Calculated properties

r2SCAN+DMFT at 600 K with a fixed double counting, paramagnetic predicts that Fe5Ni3 (P4/mmm) (double counting: fixed, bands: r2scan, kelvin: 600) has an energy gap from paramagnetic DMFT of 0.0 eV, a largest PM-state long-lived site magnetic moment along one axis calculated with DMFT of 1.95 Bohr magnetons and a highest DMFT-calculated instantaneous local moment along the quantization axis of 2.44 Bohr magnetons.

r2SCAN+rVV10 gives the (001) surface of HfO2 (P42/nmc) a specific surface energy of 1.73 J m⁻².

r²SCAN predicts that Na2NbH6 (P-62m) has a net spin moment of 0.00 μ_B/atom.

HSE gives sodium bromide (NaBr) (P63/mmc) a calculated Eg of 5.19 eV. As measured, NaBr (Fm-3m) has a band gap of 7.1 eV.

DD-RSH-CAM with spin-orbit coupling predicts that YScO2(O2) (Cm) has a calculated Eg of 6.96 eV.

diffusion Monte Carlo on cohesion (with LDA's fixed nodes) predicts that akimotoite (magnesium metasilicate) (R-3) has an E_coh (DMC) of 5.939 eV/atom.

G0W0@r2SCAN (with r2SCAN's spin-orbit coupling added) gives layered perovskite strontium pyroniobate (Cmc21) a calculated lowest direct energy gap at the G0W0 level including spin–orbit interaction of 4.79 eV and a calculated G₀W₀+SOC gap difference Eg(direct) − Eg(fundamental) of 0.22 eV.

r²SCAN gives a (130)-oriented surface of zirconium digermanide (ZrGe2) (Cmcm) a specific surface energy of 1.29 J m⁻².

r2SCAN+rVV10 predicts that the (102) surface of BeIn2Te4 (I-4) has a specific surface energy of 0.52 J m⁻².

r2SCAN+U gives SrMn2F6 (P-31m) a rigidity modulus of 23 GPa and a Young's modulus E of 62 GPa.

r²SCAN predicts that ScRu2Si2 (I4/mmm) has a volume of 15.7 Å³ per atom.

HSE gives CuMgInTe3 (I-42d) a calculated smallest valence-to-conduction band separation at the same k-point of 1.49 eV and a calculated band-gap energy (incl. SOC) of 1.25 eV.

r2SCAN+DMFT at 600 K with a fixed double counting, paramagnetic gives CaCo5P3 (Cmcm) an energy gap from paramagnetic DMFT of 0.0 eV.

r²SCAN gives Y2Ir2Ge (C2/c) a K0 of 126 GPa.

HSE gives ZnSnSbP (Cc) a calculated smallest valence-to-conduction band separation at the same k-point of 0.93 eV and a calculated band-gap energy (incl. SOC) of 0.85 eV.

HSE predicts that Cu2Mn3O8 (C2/m) has a calculated Eg of 2.53 eV.